1. TaW₃ (#65): DFT (PBEsol) formation energy from the elements -0.1 eV atom⁻¹
2. hawleyite (CdS): DFT-LDA formation energy from the elements -0.7 eV atom⁻¹; vs experiment: formation enthalpy -147.6 kJ/mol (powder, 298 K, oxide melt drop solution calorimetry)
3. CdAg2S2 (P-3m1): PET-OMat-S (machine-learned potential) formation energy from the elements -0.2 eV atom⁻¹
4. CsCl-type PdCa: DFT (PBEsol) formation energy from the elements -0.6 eV atom⁻¹